When V2O5P in No. 15 is calculated with PBE0, the magnetic moment is 0.12 μB/atom. As measured, VP0.5O2.5 (alloy, C2/c) has a saturation moment per atom of 0.0775 μB (2 K, magnetisation).

We ran r2SCAN on Li3AlF6 in C2/m and found that its magnetic moment is 0.00 μB/atom.